DFT results

| Compound | Symmetry | Method | Volume [Å³ per atom] | lab value |
|---|---|---|---|---|
| Zn2As2O7 | P21/c | r²SCAN | 12.1 | Zn2As2O7 (C2/c): volume = 12.13 Å³/atom (240 K, diffraction) |
| RaAgBiTe3 | Cmcm | r2SCAN+rVV10 | 33.7 | - |
| Rb6K2Na3InAl4F24 | Cm | r²SCAN | 14.6 | - |
| Hf31WO64 | P-42m | r²SCAN | 11.1 | - |
| Ni3InGa2 | P6/mmm | r²SCAN | 14.8 | - |
| Li6Mg6In6Te17Se | P1 | r²SCAN | 33.2 | - |
| NaSiNS | Pca2_1 | r²SCAN | 15.4 | - |
| Ta3WS8 | Ama2 | r2SCAN+rVV10 | 19.5 | - |
| Hf6Tl3C4 | P-6m2 | r²SCAN | 16.9 | - |
| Ba9Pd6O2 | R-3 | PBEsol | 29.2 | - |
| Ta4Ge2C3 | P-3m1 | r²SCAN | 13.2 | - |
| Li2NH | Pnma | HSE06 | 8.3 | - |
| Th2MoN3 | Immm | r²SCAN | 15.2 | - |
| NaCu3Ru4O12 | Im-3 | r²SCAN | 10.1 | volume = 10.16 Å³/atom (diffraction) |
| B2 PdAl | - | r²SCAN | 14.2 | - |
| TlSi3As3 | P6_3/m | r2SCAN+rVV10 | 25.3 | - |
| K4Ba4Bi4HfSn3O24 | I4mm | r²SCAN | 14.4 | - |
| OsPt3Sb3As3Te2 | P1 | r2SCAN+rVV10 | 20.8 | - |
| BaMg3Ga2Ge2O10Cl2 | P-1 | HSE06 | 14.1 | - |
| CaMgS2 | Pmma | r²SCAN | 20.3 | - |
| ScTe2 | P-3m1 | LDA | 27.3 | - |
| LiHfAl2 | Fm-3m | PBEsol | 17.2 | - |
| Mn2FeGaAl2 | Pmmm | r²SCAN | 13.6 | - |
| Mg3V3O8 | R-3m | r²SCAN | 10.5 | - |